First-principles data

monoclinic LiTiP2S6 (C2) by r2SCAN+rVV10 => magnetic moment per atom 0.0 μ_B/atom
K3Mg4Se4Br3 (Pmc21) by r²SCAN => theoretical minimum direct band gap 3.43 eV
W15Pd3In2 (P4/mmm) by r²SCAN => magnetic moment per atom 0.0 μ_B/atom
(HClO)(BrClO) (P21) by HSE => theoretical E_gap 3.0 eV
EuOs4Si2P2 (I4/mmm) by r²SCAN => mass per unit volume 12.86 g/cm3, energy relative to competing phases 89 meV/atom, cohesive energy per atom 6.16 eV atom⁻¹, N(E_F) 0.56 per eV per atom
EuSbO4 (P2/c) by r²SCAN => formation energy from the elements -2.3 eV atom⁻¹
triclinic (SF2)(N3S3F3) (P1) by r2SCAN+D4 => volume 17 Å³/atom
orthorhombic CaNiMn2O5 (Pbcm) by r2SCAN+U => magnetic moment per atom 0.0 μ_B/atom
orthorhombic Li2SiS3 (Cmc2_1) by r2SCAN+rVV10 => formation energy from the elements -1.2 eV atom⁻¹
trigonal HfIr (P31m) by r²SCAN => theoretical E_gap 0.0 eV
BaCuInP2 (I-4m2) by r2SCAN+rVV10 => mass per unit volume 5.67 g/cm3, energy relative to competing phases 65 meV/atom, cohesive energy per atom 3.88 eV atom⁻¹
CdVO3 (Pnma) by GGA-PBE => largest local moment 0.68 μB, magnetic polarization J 0.17 T, ferromagnetic stabilization energy relative to the lowest competing magnetic order 1 meV per magnetic atom [experiment: net moment 0.2 μB/atom (roughly, at 2 K, by SQUID magnetometry, on a polycrystal)]
Ta4NiP2 (Cmcm) by r²SCAN => volume 15 Å³/atom
cubic Na3VS4 (I-43m) by HSE => theoretical E_gap 2.0 eV [experiment: Na3VS4 (P-421c): optical gap 2.1 eV (roughly, at an unstated temperature, by diffuse reflectance, on a powder)]
orthorhombic RbMn4AsSe3 (Amm2), double counting: following, kelvin: 600 by PBEsol+DMFT at 600 K, paramagnetic => paramagnetic DMFT band gap 2.0 eV, largest dynamically screened local magnetic moment along a single axis in the paramagnetic phase (DMFT) 4.7 μB, maximum instantaneous local moment along a single axis (DMFT) 4.70 μB
CrBr3 (R-3) by r2SCAN+rVV10 => magnetic moment per atom 0.8 μ_B/atom [experiment: saturation moment per atom 0.75 μB (extrapolated to 0 K)]